Computed values

alpha-quartz GeO₂(0001) surface, 7.6 Å thick layer | PBEsol | electron affinity: 5.45 eV
ordered AlP₀.₅As₀.₅(11-20) surface (R3m), 9.9 Å thick layer | rSCAN (remark: doubtful: it includes the strain energy of another functional's geometry) | surface energy: 0.93 J/m2
PTa(11-20) surface (P-6m2), 8.2 Å thick layer | LDA (remark: doubtful: it includes the strain energy of another functional's geometry) | surface energy: 2.91 J/m2
CrMoSi₂(001) surface (P2₁), 4.7 Å thick layer | RPBE (remark: doubtful) | density of states within about 0.2 eV of the Fermi level: 0.832 states/eV per atom
SnGeSe2 (Pmc21), sheet, 3 layers | rev-vdW-DF2 | hole mass (harmonic mean over directions): 0.254 m_e
SnBiInTe4 (R3m), sheet, 2 layers | LDA | cleavage energy: 0.38 J/m2
pyrite-type PdSe₂ | PBE (remark: doubtful: it includes the strain energy of another functional's geometry) | formation energy: -0.22 eV/atom
ordered Hf₀.₅Zr₀.₅B₂ (Immm) | PBE | density: 8.563 g/cm³ | mean distance to the nearest neighbour: 2.059 Å | lattice constant a: 3.157 Å | lattice constant b: 5.469 Å | lattice constant c: 7.030 Å | mean distance from Hf to its 12 nearest neighbours: 2.532 Å
Ag₂NiSn (P4/nmm), Cd-on-Ag substitution (13-fold site), x_Cd = 25% | r2SCAN+rVV10 | density of states within about 0.4 eV of the Fermi level: 0.381 states/eV per atom
ordered InAs₀.₆Sb₀.₄ (I-4m2) | r2SCAN | lattice constant a: 4.457 Å | lattice constant c: 31.33 Å | density: 5.564 g/cm³ | mean distance to the nearest neighbour: 2.712 Å | shortest distance between two atoms: 2.671 Å
Ag₂PbS₄Si (Aem2) | MACE-MPA-0 (machine-learned potential) | volume: 24.6 Å³/atom
GeHg₂Li₄Mg (R3m) | vdW-DF | density of states within about 0.4 eV of the Fermi level: 0.236 states/eV per atom
geversite (PtSb₂) | SevenNet-l3i5 (machine-learned potential) | formation energy: -0.49 eV/atom [expt.: formation enthalpy = -161 kJ/mol (at 298 K, by direct synthesis calorimetry)]
AgGeSc (P-62m) | PBEsol | volume: 17.9 Å³/atom
Mo2SBr2 (Cmcm), neutral S interstitial, 30-atom cell | r2SCAN+D3(BJ) | largest shift of a host atom: 1.536 Å
GeSb₂Se₄ (R3m), ultrathin sheet, number of layers: 1 | PET-OMat-S (machine-learned potential) (remark: doubtful: it includes the strain energy of another functional's geometry) | formation energy: -0.23 eV/atom
NaCl-type InTe(001) surface, 15.4 Å thick layer | PBEsol | work function: 4.40 eV
C₃Mo₂Nb₃Ti (P3m1), N-on-C substitution (next to 3 Mo and 3 Nb), x_N = 16.7% | PBE | density of states within about 0.4 eV of the Fermi level: 0.553 states/eV per atom
SnGe4Te5 (Cm), Bi substituting for Te (site 3 of 3), 10% Bi | r2SCAN | lattice constant a: 7.244 Å | lattice constant b: 21.20 Å | lattice constant c: 4.520 Å | mean distance from the doped site to its 6 nearest neighbours: 3.097 Å | change in volume per atom: 0.951 %
O₁₆Pb₃Sn₉ (C222) | MACE-MPA-0 (machine-learned potential) | shear modulus (Hill average): 14.99 GPa | Young's modulus (Hill average): 40.41 GPa | highest zone-centre vibration of the computed cell: 516.7 cm⁻¹ | energy of mixing from Pb3O4 and Sn3O4 in the P42/mbc structure: 138.3 meV/atom | Poisson's ratio (Hill average): 0.347 | longitudinal speed of sound in a polycrystal: 3.194 km/s
C₅NTa₂W₄ (Cm) | PBEsol | volume: 10.5 Å³/atom
LiMnO₄V (Cmcm) | MACE-MPA-0 (machine-learned potential) (remark: not the ground state) | volume: 12.0 Å³/atom [expt.: volume = 11.45 Å³/atom (297 K, diffraction)]
MoSSe (P-3m1), ultrathin sheet, 3 ML | HSE06@PBE | computed smallest direct gap: 2.227 eV
2H beta-GaSe | PBE0@PBE | computed band gap: 2.30 eV [expt.: band gap = 2.0 eV]